Calculated properties

formula; space group; case; experiment; functional; V/N [Å^3/atom]
W₂N; P3̄1m, trigonal; under biaxial strain of +1% in the (0001) plane; -; optB88-vdW; 13
SnF₂; P4₁2₁2, tetragonal; under biaxial strain of +1% in the (110) plane; unstrained SnF2 (P212121): volume = 18.11 Å³/atom (diffraction); CHGNet 0.3.0 (machine-learned potential); 19
ZrSe; P6₃/mmc, hexagonal; -; -; DFT-LDA; 19
In3AlN4; Pm; -1.5% biaxial strain in the (100) plane; -; PET-OMat-S (machine-learned potential); 14
BaCuTiO₄; I4mm, tetragonal; pressure: 8 GPa; -; MACE-MPA-0 (machine-learned potential); 12
CaBi₂; Cmcm, orthorhombic; -; volume = 30.82 Å³/atom (diffraction); MACE-MPA-0 (machine-learned potential); 32
Pb₂HfTiO₆; P4mm, tetragonal; initial symmetry P4mm; -; MACE-MPA-0 (machine-learned potential); 14
rock-salt SnSe; -; -; volume = 27.27 Å³/atom (diffraction); DFT (PBE); 28
YInN2; P21/m; -; -; PET-OMAD-S (machine-learned potential); 13
HfTi₂N₃; I4/mmm, tetragonal; -; -; DFT (PBE); 10
antifluorite K2O; Fm-3m; -; volume = 22.22 Å³/atom (diffraction); vdW-DF2; 23
Nb2Ti6Si7Ge; Pmmm; at 4 GPa; -; PET-MAD-S 1.6 (machine-learned potential); 15
CoAl3; Pm-3m; -; -; DFT (PBEsol); 13
Pb₆S₅Se; P6̄m2, hexagonal; -; -; r2SCAN meta-GGA; 33
Sn2Ge2C; Cm; -; -; r2SCAN meta-GGA; 22
ScBN₂; R3m, rhombohedral; -; -; r²SCAN+SOC; 10